Calculated properties

Q: What does r2SCAN give for Sc2AsTe (P6_3/mmc, no. 194) (-2% biaxial strain parallel to (0001))?
A: The DOS near EF (about ±0.2 eV) is 0.511 states/eV per atom, the energy difference ΔE with respect to the unstrained lattice is 8.252 meV atom⁻¹ and the average in-plane stress (σxx + σyy)/2 (tensile > 0) is -2.998 GPa.

Q: What does TASK give for LiSrSb (P-6m2, no. 187)?
A: The directionally averaged hole effective mass (harmonic mean) is 0.455 m₀.

Task: estimate the r2SCAN result for Sr5S4Te (I4/m, no. 87) (remark: doubtful).
Answer: electron effective mass m* 0.41 m₀

Task: estimate the MACE-MPA-0 (machine-learned potential) result for MoRu2Ni (P4/mmm).
Answer: volume 13.5 A^3/atom

Q: What does rVV10 give for TaNbPt2S6Se2 (Cm) (-1.5% biaxial strain in the (001) plane)?
A: The frequency of the lowest Γ-point optical mode (negative values denote imaginary frequencies) is 61.68 1/cm.

Task: estimate the r2SCAN result for CuInBi (P6_3mc, no. 186).
Answer: frequency of the lowest Γ-point optical mode (negative values denote imaginary frequencies) 34.96 1/cm

Task: estimate the r2SCAN result for TiP (Fm-3m, no. 225).
Answer: mass density 4.234 g/cm³, mean nearest-neighbour distance 2.491 Å, cell parameter a 4.983 Å and average distance from the Ti site to its 6 nearest neighbors 2.491 Å
Experimentally, TiP (P63/mmc) has a density of 4.08 g/cm³ (crystal or theoretical maximum density).

Task: estimate the PET-OMat-S (machine-learned potential) result for La2ZrScGe2 (Immm, no. 71).
Answer: volume 25.8 A^3/atom

Q: What does PBEsol give for HgZnSe2 (P-4m2) (at 3 GPa)?
A: The frequency of the lowest Γ-point optical mode (negative values denote imaginary frequencies) is 27.86 1/cm, the direction-averaged lattice contribution to the thermal conductivity at 300 K is 1.656 W m-1 K-1, the κph(300 K) perpendicular to the c axis is 1.890 W m-1 K-1, the lattice thermal conductivity κL along c at 300 K is 1.189 W m-1 K-1 and the direction-averaged lattice contribution to the thermal conductivity at 300 K with every element isotopically pure is 1.669 W m-1 K-1.

Q: What does HSE06 give for W2Mo2Si7Ge (I4mm, no. 107) (under 1.5 GPa pressure)?
A: The volume is 13.4 A^3/atom.

Q: What does r2SCAN give for B2 CoAl?
A: The cell parameter a is 2.821 Å, the mass density is 6.354 g/cm³, the mean nearest-neighbour distance is 2.443 Å and the mean Co–neighbor distance (8 nearest neighbors) is 2.443 Å.
Experiment gives it a = 2.86 Å and a density of 6.04 g/cm³ (given as specific gravity).

Task: estimate the PBE0 result for BeZnSeTe (R3m).
Answer: volume 22.6 A^3/atom